DFT results

Fe4IrAl5 intermetallic, (110) surface slab, about 8 Å thick / HSE06 hybrid DFT (remark: doubtful) / WF: 4.69 eV
tantalum cadmium sulfide Ta11CdS24 [P-62m, No. 189] / r2SCAN meta-GGA / electronic DOS in a window of about ±0.4 eV centered on the Fermi energy: 0.451 states/eV per atom
KMnCO3F [P-6c2, No. 188] / r2SCAN meta-GGA (remark: not the ground state) / maximum site-projected spin moment: 4.369 μ_B
MgScHf [P4/nmm], (100) surface, 11.1 Å film / BEEF-vdW (remark: doubtful: it includes the strain energy of another functional's geometry) / γ_surf: 1.41 J m⁻²
Ca3Pt7Al2 intermetallic [C2/m, No. 12] / BEEF-vdW / electronic DOS in a window of about ±0.4 eV centered on the Fermi energy: 0.425 states/eV per atom
InSbSnS(11-20) [R3m, No. 160], 4.8 Å film / DFT (PBEsol) / γ_surf: 0.33 J m⁻²
CaFe2Ni3 intermetallic [P6/mmm, No. 191], neutral vacancy on the nickel sublattice, 36-atom cell / DFT (PBEsol) / electronic DOS in a window of about ±0.4 eV centered on the Fermi energy: 0.825 states/eV per atom / spin polarisation in the vicinity of the Fermi level: -58.83 % / total magnetization of the cell: 41.6 μ_B / maximum site-projected spin moment: 2.725 μ_B
BeAg2SnTe3S [P1] / r2SCAN meta-GGA / CBM effective mass: 0.27 mₑ
Ca2Zn7Ga intermetallic [P-4m2, No. 115] / DFT (PBEsol) / formation energy from the elements: -0.25 eV atom⁻¹
ordered Hf0.5Ti1.5NiSi2 [Amm2, No. 38] / SCAN (remark: doubtful: it includes the strain energy of another functional's geometry) / mixing energy relative to Ti2NiSi2 and Hf2NiSi2 in the P4/mbm structure: 0.931 meV per atom
magnesium zinc oxide MgZn2O3 [Cc, No. 9], (010) slab, 4.8 Å film / HISS / calculated direct gap Eg,dir: 4.253 eV; vs experiment: MgZn2O3 (alloy, P63mc): band gap = 3.99 eV (film, optical transmission)
ordered MnBr0.25Cl0.25I2.5 [Imm2, No. 44] / HSE06 hybrid DFT / maximum site-projected spin moment: 4.275 μ_B
MgScNi4 intermetallic [F-43m, No. 216], neutral antisite scandium on the magnesium sublattice, 24-atom cell / r2SCAN meta-GGA / electronic DOS in a window of about ±0.4 eV centered on the Fermi energy: 0.775 states/eV per atom
Y6Bi2SbO6 [Fmmm, No. 69] / MACE-MPA-0 (machine-learned potential) / maximum phonon frequency at Γ (simulation cell): 558.0 cm^-1 / mixing energy relative to Y2BiO2 and Y2SbO2 in the I4/mmm structure: 2.757 meV per atom
BaAg2Ga3 intermetallic [P6/mmm, No. 191] / HSE06 hybrid DFT / calculated band gap: 0.00 eV
AgInBi intermetallic [Immm, No. 71], (001) slab, 11.7 Å film / DFT-LDA / WF: 4.58 eV
Y2PdGa7 intermetallic [P4mm, No. 99], neutral gallium interstitial, 30-atom cell / optB88-vdW / electronic DOS in a window of about ±0.4 eV centered on the Fermi energy: 0.359 states/eV per atom
ordered GaP0.8Sb0.2(010) [Cm, No. 8], 5.9 Å film / HSE06 hybrid DFT / γ_surf: 0.77 J m⁻²
ordered GaTe0.375Se0.625 [Pm, No. 6], neutral antisite selenium on the tellurium sublattice (site 2 of 3), 32-atom cell, from the pure elements / r2SCAN+D3(BJ) / ΔEf: -0.67 eV
WCo2Pt [I-4m2], (100) surface, 7.3 Å film / PBEsol+DMFT / largest screened d-shell local moment in the paramagnetic phase: 1.436 μ_B / largest equal-time local magnetic moment of any d shell: 1.824 μ_B / quasiparticle mass enhancement: 2.458
BaRuIrAs2, (100) film, about 8 Å thick, with Rh for the outermost Ru / r2SCAN meta-GGA / electronic DOS in a window of about ±0.2 eV centered on the Fermi energy: 0.501 states/eV per atom
yttrium palladium silicide YPd2Si [P6_3/mmc, No. 194], (10-10) slab, 7.3 Å film / HSE06 hybrid DFT (remark: doubtful: it includes the strain energy of another functional's geometry) / γ_surf: 1.70 J m⁻²
aluminum selenide Al2Se3 [P3m1, No. 156], neutral vacancy on the selenium sublattice (site 2 of 3), 45-atom cell, Se-rich / DFT-LDA (remark: doubtful: it includes the strain energy of another functional's geometry) / ΔEf: 3.42 eV
indium gallium aluminum antimonide In4GaAlSb6 [C2, No. 5] / r2SCAN+SOC (remark: doubtful: it includes the strain energy of another functional's geometry) / formation energy from the elements: 0.02 eV atom⁻¹